{"compound": "Cr2 In4 Nb3", "space_group": "P63/mcm", "method": "GGA-PBE", "enthalpy of formation [eV per atom]": 0.37}
{"compound": "B2 NbRu", "space_group": "Pm-3m", "method": "vdW-DF-cx", "calculated VBM–CBM gap [eV]": 0.00}
{"compound": "Cr1 N3 Nb2", "space_group": "P-6m2", "method": "GGA-PBE", "magnetic moment [μB/atom]": 0.22}
{"compound": "CsCl-type IrAl", "method": "LDA", "V/N [Å3/atom]": 13.2}
{"compound": "layered perovskite strontium orthotitanate", "system": "under 15 GPa pressure", "method": "SCAN", "calculated VBM–CBM gap [eV]": 2.60, "measured": "Sr2TiO4 (I4/mmm) at ambient pressure: band gap = 3.52 eV (powder, 295 K, diffuse reflectance)"}
{"compound": "Eu1 O7 Si2 Ti1", "space_group": "Cmcm", "method": "PBE+U", "unit-cell edge length a [Å]": 5.416, "lattice parameter b [Å]": 14.70, "cell length c [Å]": 7.151}
{"compound": "Y2ScGaN4", "space_group": "R-3m", "method": "PET-OMat-S (machine-learned potential)", "compression modulus [GPa]": 168}
{"compound": "ZrS2 (zirconium(IV) sulfide)", "system": "2D slab, same cell size and shape as SnS2", "method": "GGA-PBE", "ionization potential [eV]": 6.48}
{"compound": "CrPS4 (chromium thiophosphate)", "system": "2D slab", "method": "HSE03", "calculated VBM–CBM gap [eV]": 1.93}
{"compound": "TiSi (titanium monosilicide)", "space_group": "F-43m", "system": "under 12 GPa pressure", "method": "GGA-PBEsol", "remark": "without LO-TO splitting", "highest phonon wavenumber at q = 0 (without LO–TO splitting) [1/cm]": 390}
{"compound": "Hf3 Nb1 O8", "space_group": "P2/m", "system": "+3% uniaxial deformation along [010], cell otherwise fixed", "method": "r²SCAN", "mean distance to the closest neighbouring atom [Å]": 2.072, "shortest Hf–neighbor distance in the first coordination shell [Å]": 2.070, "d_max from Hf to its first coordination shell [Å]": 2.118}
{"compound": "Hf3 N8 Si3", "space_group": "C2", "method": "GLLB-SC", "me* [m_e]": 0.73}
{"compound": "Mg1 O2 Zn1", "space_group": "P-3m1", "system": "uniaxial strain ε = +1.2% along [11-20]", "method": "r²SCAN+D3(BJ)-ATM", "V/N [Å3/atom]": 9.5}
{"compound": "FeSi-type OsSi", "space_group": "P213", "method": "r²SCAN", "softest optical mode frequency at q = 0 (negative if unstable) [1/cm]": 125.0}
{"compound": "fcc iron", "space_group": "Fm-3m", "method": "GGA-PBE", "remark": "not the ground state", "second-order elastic constant C12 [GPa]": 148.7, "second-order elastic constant C44 [GPa]": 184.3, "largest atomic spin magnetic moment [μ_B]": 1.003, "measured": "C12 = 122 GPa (γ (fcc), single crystal, 1428 K, adiabatic, approximate), C44 = 77 GPa (γ (fcc), single crystal, 1428 K, adiabatic, approximate), ordered moment = 0.7 μB (fcc, for Fe, metastable fcc phase)"}
{"compound": "Fe1 La2 Mn1 O6", "space_group": "Fm-3m", "method": "GGA-PBEsol", "magnetic moment [μB/atom]": 0.70}
{"compound": "Ga3AlN4", "space_group": "P3m1", "method": "GGA-PBE", "softest optical mode frequency at q = 0 (negative if unstable) [1/cm]": 108.6}
{"compound": "Co3 Pt2 Si10", "space_group": "C2/m", "method": "GGA-PBEsol", "⟨d⟩ from the Pt site to its 8 NNs [Å]": 2.477}
{"compound": "Ag1 As1 Cl1 In1", "space_group": "P3m1", "system": "+1% isotropic strain within the (0001) plane", "method": "LDA", "remark": "without LO-TO splitting", "highest phonon wavenumber at q = 0 (without LO–TO splitting) [1/cm]": 240}
{"compound": "GdAlO3 (gadolinium aluminate)", "space_group": "P3m1", "method": "r²SCANh", "magnetic moment [μB/atom]": 1.40}
{"compound": "La2 Nb1 O8 Ta1", "space_group": "C2", "system": "-2.25% isotropic strain within the (100) plane", "method": "GGA-PBEsol", "elastic strain energy [meV per atom]": 9.881, "mean in-plane normal stress in the tension-positive convention [GPa]": -5.218}
{"compound": "Al4 As1 Sb3", "space_group": "Amm2", "system": "under biaxial strain of +1.6% in the (001) plane, other dimensions fixed", "method": "PET-OMAD-S (machine-learned potential)", "elastic strain energy [meV per atom]": 5.192, "mean in-plane normal stress in the tension-positive convention [GPa]": 1.838}
{"compound": "Ge1 O4 Sn1", "space_group": "Cmmm", "method": "r²SCAN", "calculated lowest direct bandgap [eV]": 1.254}
{"compound": "Mg1 O3 Zn2", "space_group": "Cmc21", "system": "+1.5% isotropic strain within the (001) plane", "method": "GGA-PBE", "elastic strain energy [meV per atom]": 3.406, "mean in-plane normal stress in the tension-positive convention [GPa]": 2.939}